1. rubidium nickel arsenide RbNi4As3 [P4/mmm, #123]: DFT (PBEsol) crystallographic density Dx 6.43 g cm⁻³, energy relative to competing phases 43 meV atom⁻¹, density of states at the Fermi level 0.63 per eV per atom
2. YbMg2Bi2 intermetallic [P-3m1, #164], (20-21) surface: r2SCAN meta-GGA surface energy σ 0.62 J/m2
3. Pb2OF2 [P4_2/nmc, #137], gap: HSE06, wavelength: 589, thickness: 500: r2SCAN with spin-orbit coupling, by independent particles and with the shift to HSE06's gap, at 589 nm refractive index n at 589 nm with SOC (below the direct band gap) 2.10, birefringence at 589 nm (if below the direct band gap, with SOC) 0.037
4. V3Sn intermetallic [Cmcm, #63]: r2SCAN meta-GGA crystallographic density Dx 7.20 g cm⁻³, energy relative to competing phases 52 meV atom⁻¹, energy of cohesion 4.41 eV per atom, density of states at the Fermi level 0.76 per eV per atom
5. Y3TaO7 [C2221]: r2SCAN+rVV10 cell volume per atom 13.2 Å3/atom; vs measured: volume 13.17 Å³/atom (diffraction)
6. mercury beryllium sulfide Hg3BeS4 [I-42m, #121], (1 1 4) surface: r2SCAN+rVV10 surface energy σ 0.51 J/m2
7. Y3VO6 [R-3], (21-31) surface: r2SCAN meta-GGA valence band maximum below the vacuum level 3.26 eV
8. (1 0 0)-oriented barium copper sulfur fluoride surface [P4/nmm, #129]: r2SCAN meta-GGA surface energy σ 0.54 J/m2